LiSrAsS4 [I-4], (100) surface by r²SCAN+rVV10 -> semilocal ionisation energy 5.91 eV, semilocal electron affinity 4.57 eV
BrO₂Pb₂Tl [P2₁/m, no. 11], (100) face by r²SCAN+rVV10 -> semilocal ionisation energy 4.63 eV, semilocal electron affinity 2.88 eV
AlGaS₃ [R-3m, no. 166], (0001) face by r²SCAN+rVV10 -> semilocal ionisation energy 7.61 eV, semilocal electron affinity 5.39 eV
AuCoO₂ [P6₃/mmc, no. 194], (10-10) face, against: TiO2 by DFT (r2SCAN) -> semilocal ionisation energy 5.39 eV, semilocal electron affinity 4.77 eV
ClFN₂Zr₂ [P-3m1, no. 164], (0001) face by r²SCAN+rVV10 -> semilocal ionisation energy 6.90 eV, semilocal electron affinity 4.62 eV
Ge₂S₆Sn [Ccce, no. 68], (001) face by r²SCAN+rVV10 -> semilocal ionisation energy 6.07 eV, semilocal electron affinity 4.79 eV
Li2OsO5 [R32], (10-11) surface by r²SCAN+rVV10 -> semilocal ionisation energy 6.86 eV, semilocal electron affinity 4.66 eV
BaO₂Pb [Pbcm, no. 57], (100) face by r²SCAN+rVV10 -> semilocal ionisation energy 5.06 eV, semilocal electron affinity 2.59 eV
ZrNF [Pmmn], (001) surface by r²SCAN+rVV10 -> semilocal ionisation energy 5.95 eV, semilocal electron affinity 3.49 eV
orthorhombic GeS [Pnma], (100) surface by r²SCAN+rVV10 -> semilocal ionisation energy 4.96 eV, semilocal electron affinity 3.67 eV [lab value: GeS (Pnma): electron affinity = 4.11 eV (photoemission ionisation energy minus band gap); GeS (orthorhombic layered, Pnma): ionisation energy = 5.74 eV (XPS)]
CdP₂Si chalcopyrite, (110) face by r²SCAN+rVV10 -> semilocal ionisation energy 5.58 eV, semilocal electron affinity 4.05 eV
InSbO4 [P21/c], (011) surface by r²SCAN+rVV10 -> semilocal ionisation energy 8.01 eV, semilocal electron affinity 6.62 eV
Ga₂I₂O₅Sr₃ [I4/mmm, no. 139], (001) face by r²SCAN+rVV10 -> semilocal ionisation energy 6.58 eV, semilocal electron affinity 4.87 eV
CsLiWO4 [F-43m], (110) surface, against: GaAs by r²SCAN+rVV10 -> semilocal ionisation energy 7.56 eV, semilocal electron affinity 2.72 eV
KNaO [P4/nmm, no. 129], (100) face by r²SCAN+rVV10 -> semilocal ionisation energy 2.46 eV, semilocal electron affinity -0.95 eV
AsNThZn [R-3m, no. 166], (0001) face by r²SCAN+rVV10 -> semilocal ionisation energy 4.54 eV, semilocal electron affinity 3.57 eV